Computed values

compound	space group	theory	result	experiment
WRh5 intermetallic	Cmmm, no. 65	r2SCAN meta-GGA	ρ_calc 13.80 g/cm^3; signed distance to the hull of all other phases (positive above) 0 meV/atom; cohesive energy (E_coh) 6.06 eV/atom; DOS at the Fermi level 0.71 per eV per atom	-
thallium copper tin sulfide Tl2Cu2SnS4	Ibam, no. 72	r2SCAN+rVV10	volume 22.4 A^3/atom	volume 22.58 Å³/atom (175 K, diffraction)